MgSO4 in Pnma
functional: DFT-PBEsol
E_f: -2.1 eV per atom
measured: formation enthalpy -1290 kJ/mol (powder, 298.15 K, HCl solution calorimetry by Ko and Daut)

ordered Mg₀.₅Zn₀.₅O in P3m1, +3% isotropic strain within the (112̄0) plane
functional: DFT-PBEsol
a-axis length: 3.318 Å
cell length c: 5.284 Å
crystallographic density Dx: 4.133 g/cc
avg. NN distance rNN: 1.990 Å
minimum distance from O to its nearest neighbors: 1.979 Å
first-shell O bond distance (max.): 2.015 Å

ordered W₀.₅Mo₀.₅O₂ in Cm, 4.5 GPa
functional: PBE+D3(BJ)
remark: doubtful
effective mass of electrons: 0.64 m_0

VSr₃O₅ in I4/mcm
functional: DFT-r2SCAN
net magnetic moment μ: 0.0 μ_B/atom

W2Se3S, sheet
functional: CHGNet 0.3.0 (machine-learned potential)
average in-plane Young's modulus of the sheet: 70.43 N/m

TiN
functional: rSCAN
mean atomic volume: 9 Å3/atom
measured: volume 9.51 Å³/atom (diffraction)

VMo₃S₇Se in P3m1, -1% isotropic strain within the (0001) plane
functional: rev-vdW-DF2
a-axis length: 3.152 Å
cell length c: 24.68 Å
crystallographic density Dx: 5.024 g/cc
avg. NN distance rNN: 2.399 Å
minimum distance from Se to its nearest neighbors: 2.521 Å
first-shell Se bond distance (max.): 2.521 Å

Sc₂GeSiO₇ in Cm
functional: MACE-MPA-0 (machine-learned potential)
mean atomic volume: 12 Å3/atom